Computed values

## Y2In2Se in C2/m
LDA results
DOS near E_F (about ±0.4 eV): 0.288 states/eV per atom

## Ta3CrMo2Co3Pt3 in P-1, no. 2
PBEsol results
V/N: 14.0 Å3/atom

## Nb-Ta compound Nb2Ta in C2/m, no. 12, +0.5% [100] uniaxial strain
HSE06 results
DOS near E_F (about ±0.2 eV): 1.200 states/eV per atom
mean Fermi velocity ⟨v_F⟩: 5.404 10⁵ m/s

## Cd3S2Te in Cmc21, no. 36
PBEsol results
remark: doubtful
ε(0): 10.7

## LiCuGa2Se4 in I-42m
PET-OMat-S (machine-learned potential) results
remark: without LO-TO splitting
top zone-centre optical mode: 365 cm-1

## Mg2Cd4TeSSe4 in C2/m, no. 12
WC results
theoretical E_gap: 0.00 eV

## Lu-Co-In compound LuCoIn5 in P4/mmm, no. 123
LDA results
DOS near E_F (about ±0.2 eV): 0.385 states/eV per atom

## lithium manganese oxide LiMnO2 in P2/c, no. 13
r2SCAN results
largest single-site spin moment (m_max): 3.336 μB
measured: LiMnO2 (Pmmn): ordered moment 3.69 μB (for Mn, at 11 K, by neutron diffraction, on a powder)

## nickel niobium telluride NiNbTe in P3m1, no. 156
rVV10 results
V/N: 19.3 Å3/atom

## Ti2TaMoNb2C6 in C2, no. 5
r2SCAN results
remark: without LO-TO splitting
top zone-centre optical mode: 716 cm-1

## Ba2ZrGeO6 in Fm-3m
r2SCAN results
remark: doubtful
average lattice thermal conductivity at 300 K: 9.687 W/(m·K)
directionally averaged lattice thermal conductivity at 300 K without isotope scattering: 9.808 W/(m·K)

## strontium vanadium oxide Sr3V2O8 in R-3m, no. 166
r2SCAN results
lowest zone-center optical phonon frequency (negative if imaginary): -68.53 cm-1
direction-averaged optical dielectric constant: 3.590
mean long-wavelength refractive index: 1.895
refractive index difference n_e − n_o: 0.012